DFT results

* iron(III) oxyfluoride (space group Pna2<sub>1</sub>, orthorhombic): r2SCAN+rVV10 maximum local magnetic moment 3.71 Bohr magnetons, magnetization 0.00 T, energetic preference for ferromagnetism over the lowest-lying alternative ordering -308 meV per magnetic atom; vs observed: FeOF (P42/mnm): ordered moment = 4.8 μB (for Fe, 4.2 K)
* Li3Ni2In3O8 (space group C2): r2SCAN+U maximum local magnetic moment 1.70 Bohr magnetons, magnetization 0.00 T, energetic preference for ferromagnetism over the lowest-lying alternative ordering -1 meV per magnetic atom
* InCrSe2 (space group P63/mmc): r2SCAN meta-GGA (remark: the magnetic order is undecided) maximum local magnetic moment 3.02 Bohr magnetons, magnetization 0.39 T, unsigned degree of spin polarisation at E<sub>F</sub> 87 %, energetic preference for ferromagnetism over the lowest-lying alternative ordering 9 meV per magnetic atom
* RbEuAu<sub>3</sub> (space group Imm2, orthorhombic): r2SCAN meta-GGA maximum local magnetic moment 6.93 Bohr magnetons, magnetization 0.63 T, unsigned degree of spin polarisation at E<sub>F</sub> 28 %, energetic preference for ferromagnetism over the lowest-lying alternative ordering 11 meV per magnetic atom
* Rb<sub>2</sub>CoMn<sub>2</sub>S<sub>4</sub> (space group C222, orthorhombic): r2SCAN meta-GGA maximum local magnetic moment 3.97 Bohr magnetons, magnetization 0.00 T
* BaMn<sub>4</sub>O<sub>5</sub> (space group Immm, orthorhombic): r2SCAN+U maximum local magnetic moment 4.20 Bohr magnetons, magnetization 0.00 T, energetic preference for ferromagnetism over the lowest-lying alternative ordering -74 meV per magnetic atom
* NaWF<sub>6</sub> (space group Immm, orthorhombic): r2SCAN+U (remark: the magnetic order is undecided) maximum local magnetic moment 0.45 Bohr magnetons, magnetization 0.08 T, energetic preference for ferromagnetism over the lowest-lying alternative ordering 0.0 meV per magnetic atom
* triiron nitride (space group P6<sub>3</sub>22, hexagonal): DFT (PBE) maximum local magnetic moment 1.94 Bohr magnetons, magnetization 1.77 T, unsigned degree of spin polarisation at E<sub>F</sub> 48 %, energetic preference for ferromagnetism over the lowest-lying alternative ordering 43 meV per magnetic atom; vs observed: ordered moment = 2 μB (powder, for Fe, SQUID magnetometry), saturation magnetisation = 1.407 T (ε, 298 K)
* GdOsIr (space group Imma, orthorhombic): r2SCAN meta-GGA maximum local magnetic moment 7.10 Bohr magnetons, magnetization 1.44 T, unsigned degree of spin polarisation at E<sub>F</sub> 15 %, energetic preference for ferromagnetism over the lowest-lying alternative ordering 28 meV per magnetic atom
* GdC4 (space group P21/c): r2SCAN meta-GGA maximum local magnetic moment 6.91 Bohr magnetons, magnetization 0.00 T, unsigned degree of spin polarisation at E<sub>F</sub> 0.0 %, energetic preference for ferromagnetism over the lowest-lying alternative ordering -24 meV per magnetic atom
* PaCo2Si2 (space group I4/mmm): DFT (PBE) maximum local magnetic moment 0.62 Bohr magnetons, magnetization 0.19 T, unsigned degree of spin polarisation at E<sub>F</sub> 28 %, energetic preference for ferromagnetism over the lowest-lying alternative ordering 8 meV per magnetic atom
* Mn<sub>2</sub>VCl<sub>6</sub> (space group P-31m, trigonal): r2SCAN+U+rVV10 maximum local magnetic moment 4.48 Bohr magnetons, magnetization 0.42 T, energetic preference for ferromagnetism over the lowest-lying alternative ordering -15 meV per magnetic atom
* ScVH<sub>4</sub> (space group I4<sub>1</sub>/amd, tetragonal): r2SCAN meta-GGA maximum local magnetic moment 1.41 Bohr magnetons, magnetization 0.46 T, unsigned degree of spin polarisation at E<sub>F</sub> 22 %, energetic preference for ferromagnetism over the lowest-lying alternative ordering 67 meV per magnetic atom
* Li2FeCrO4 (space group R-3m): r2SCAN+U maximum local magnetic moment 3.99 Bohr magnetons, magnetization 0.00 T, energetic preference for ferromagnetism over the lowest-lying alternative ordering -3.2 meV per magnetic atom
* K<sub>2</sub>FeH<sub>5</sub> (space group Cm, monoclinic): r2SCAN meta-GGA maximum local magnetic moment 0.06 Bohr magnetons, magnetization 0.00 T, energetic preference for ferromagnetism over the lowest-lying alternative ordering 0.0 meV per magnetic atom
* FeReF<sub>7</sub> (space group Cm, monoclinic): r2SCAN+U maximum local magnetic moment 3.81 Bohr magnetons, magnetization 0.19 T, energetic preference for ferromagnetism over the lowest-lying alternative ordering 39.9 meV per magnetic atom
* diamminenickel(II) iodide (space group P2/m, monoclinic): r2SCAN+rVV10 maximum local magnetic moment 1.47 Bohr magnetons, magnetization 0.00 T, energetic preference for ferromagnetism over the lowest-lying alternative ordering -8 meV per magnetic atom
* manganous acid (space group P1, triclinic): r2SCAN+U maximum local magnetic moment 2.49 Bohr magnetons, magnetization 0.00 T, energetic preference for ferromagnetism over the lowest-lying alternative ordering -5 meV per magnetic atom
* BaGdCuTe<sub>3</sub> (space group Cmcm, orthorhombic): r2SCAN+rVV10 maximum local magnetic moment 7.01 Bohr magnetons, magnetization 0.00 T, energetic preference for ferromagnetism over the lowest-lying alternative ordering -4715 meV per magnetic atom
* Na<sub>5</sub>Mn<sub>4</sub>O<sub>10</sub> (space group P1, triclinic): r2SCAN+U maximum local magnetic moment 3.25 Bohr magnetons, magnetization 0.00 T, energetic preference for ferromagnetism over the lowest-lying alternative ordering -1.8 meV per magnetic atom
* KVMoF<sub>6</sub> (space group Ima2, orthorhombic): r2SCAN+U (remark: the magnetic order is undecided) maximum local magnetic moment 2.27 Bohr magnetons, magnetization 0.22 T, energetic preference for ferromagnetism over the lowest-lying alternative ordering -3 meV per magnetic atom
* PbMn<sub>2</sub>O<sub>4</sub> (space group Ama2, orthorhombic): r2SCAN+U maximum local magnetic moment 3.26 Bohr magnetons, magnetization 0.00 T, energetic preference for ferromagnetism over the lowest-lying alternative ordering -17 meV per magnetic atom
* Fe<sub>11</sub>Co<sub>3</sub>Pd<sub>2</sub> (space group Pm-3m, cubic): r2SCAN meta-GGA maximum local magnetic moment 3.09 Bohr magnetons, magnetization 2.27 T, unsigned degree of spin polarisation at E<sub>F</sub> 40 %, energetic preference for ferromagnetism over the lowest-lying alternative ordering 170 meV per magnetic atom
* BaNiF<sub>5</sub> (space group P4/mmm, tetragonal): r2SCAN+U maximum local magnetic moment 0.89 Bohr magnetons, magnetization 0.00 T, energetic preference for ferromagnetism over the lowest-lying alternative ordering -84 meV per magnetic atom
* Ca2Cu3O4Br2 (space group I4/mmm): r2SCAN+rVV10 maximum local magnetic moment 0.66 Bohr magnetons
* Fe3O2F4 (space group Amm2): r2SCAN+U maximum local magnetic moment 3.93 Bohr magnetons, magnetization 0.11 T, energetic preference for ferromagnetism over the lowest-lying alternative ordering -140 meV per magnetic atom
* NaCaRh<sub>4</sub> (space group F-43m, cubic): r2SCAN meta-GGA maximum local magnetic moment 0.34 Bohr magnetons, magnetization 0.14 T, unsigned degree of spin polarisation at E<sub>F</sub> 17 %, energetic preference for ferromagnetism over the lowest-lying alternative ordering 14 meV per magnetic atom
* Fe2SbO6 (space group P-421m): r2SCAN meta-GGA maximum local magnetic moment 3.86 Bohr magnetons, magnetization 0.00 T, energetic preference for ferromagnetism over the lowest-lying alternative ordering -85 meV per magnetic atom
* CuCo3Ru4O12 (space group Im-3): PBE+U maximum local magnetic moment 2.17 Bohr magnetons, magnetization 0.00 T, unsigned degree of spin polarisation at E<sub>F</sub> 47 %
* V<sub>2</sub>Fe<sub>4</sub>ZnGe (space group P4/mmm, tetragonal): r2SCAN meta-GGA maximum local magnetic moment 1.87 Bohr magnetons, magnetization 0.00 T, unsigned degree of spin polarisation at E<sub>F</sub> 0.0 %
* Cs2NiO3 (space group C2/m): r2SCAN+U maximum local magnetic moment 1.93 Bohr magnetons, magnetization 0.00 T, energetic preference for ferromagnetism over the lowest-lying alternative ordering -3 meV per magnetic atom
* MnIrPt (space group P4mm, tetragonal): r2SCAN meta-GGA maximum local magnetic moment 3.96 Bohr magnetons, magnetization 0.00 T, unsigned degree of spin polarisation at E<sub>F</sub> 0.0 %, energetic preference for ferromagnetism over the lowest-lying alternative ordering -265 meV per magnetic atom